Formula; Space group; System; expt.; Method; Calculated band gap [eV]
SrSe; Fm-3m, No. 225; lattice parameters set to BaSe values; unstrained SrSe (NaCl type, Fm-3m): band gap 3.81 eV (single crystal, 2 K, indirect, X conduction band to Γ valence band); GW (G0W0@PBE); 3.7
GaAl3N4; I-42m; -4.5% biaxial strain in the (100) plane, other dimensions held; Al0.75Ga0.25N (alloy, wurtzite, P63mc): band gap 5.25 eV (film, 300 K, deep-UV photoluminescence); AM05; 3.2
Sc2GaN3; P-3m1; -; -; hybrid DFT (HSE06); 1.9
NaCl-type LiI; -; -; band gap 6.4 eV; PBE0@PBE; 6.0
Ag2O; P-3m1, No. 164; lattice parameters set to Ti2O values; unstrained Ag2O (Pn-3m): band gap 1.2 eV (300 K); DFT-LDA; 0.0
ilmenite-type MgGeO3; R-3, No. 148; under 4 GPa; MgGeO3 (Pbca) at ambient pressure: optical gap 5.68 eV (polycrystal, 295 K, diffuse reflectance); DFT (PBEsol); 4.1
RbLiSe; P4/nmm, No. 129; -; -; PBEsol0; 4.0
B3 AlAs; -; uniaxial strain ∥ [110]: -2.4%; unstrained AlAs (F-43m): band gap 2.16 eV (approximate); GW (G0W0@PBEsol); 1.8
2H-SiC; -; -; band gap 3.33 eV (2H, indirect); hybrid DFT (HSE06); 3.2
wurtzite InN; P63mc, No. 186; -; band gap 0.67 eV; HSEsol; 0.7
CsLaS2; R-3m, No. 166; -; -; DFT (PBEsol); 2.3
bcc W; -; -; band gap 0 eV (a metal, no gap); revPBE; 0.0
RbLaO2; R-3m, No. 166; under 5 GPa; -; DFT-LDA; 2.9
B1 CaS; -; -; band gap 4.41 eV; HSE06@PBE; 3.5
zinc blende InP; F-43m, No. 216; +1.5% (111) biaxial strain; unstrained InP (zincblende, F-43m): band gap 1.42 eV (0 K); GW (G0W0@PBEsol); 0.9
c-BN; -; +1% (001) biaxial strain; unstrained BN (zincblende, F-43m): band gap 6.4 eV (300 K); GW (G0W0@PBE); 5.8